Crystal	Space group	System	Functional	Remark	Result	measured
K3Nb2BiO9	No. 164	-	optB88-vdW	-	formation enthalpy -2.42 eV atom⁻¹	-
VSe2	No. 136	-	N12	-	atomic volume 19.2 Å3/atom	-
Mn2AlSi	No. 107	-	r2SCAN meta-GGA	-	wavenumber of the lowest-lying optical phonon at the Brillouin zone centre (negative if imaginary) 183.1 cm⁻¹	-
SrZrO3	No. 62	+2% equibiaxial strain in (001), other strain components zero	PET-OMat-S (machine-learned potential)	-	E(ε) − E(0) 11.56 meV/atom; average in-plane normal stress (+ tensile, − compressive) 6.253 GPa	-
1T-HfSe2	No. 164	uniaxial strain ε = +0.5% along [0001]	TPSSh	-	calculated energy band gap 1.03 eV	unstrained HfSe2 (P-3m1): band gap 1.1 eV
HfRuPdGa	No. 119	-	PET-OMat-S (machine-learned potential)	-	atomic volume 15.9 Å3/atom	-
In5As2PSO2	No. 25	-	DFT-LDA	doubtful: the cell and its end members may not have kept one structure	mixing energy relative to In5As3SO2 and In5P3SO2 in the Pmm2 structure 2.131 meV/atom	-
Sc2HfVO	No. 123	-	DFT (PBEsol)	not the ground state	atomic volume 16.2 Å3/atom	-
InLaTe2	No. 160	-	MACE-MPA-0 (machine-learned potential)	-	compression modulus 23 GPa	-
TaTiRu4Rh2	No. 123	-	BEEF-vdW	-	calculated energy band gap 0.00 eV	-
MgZn2O3	No. 71	-	PBEsol+D3	doubtful: it relaxed to a cell whose proportions differ from the given one's by over 8%	atomic volume 10.3 Å3/atom	-
InAl2NP2	No. 44	external pressure of 2 GPa	AM05	-	atomic volume 18.1 Å3/atom	-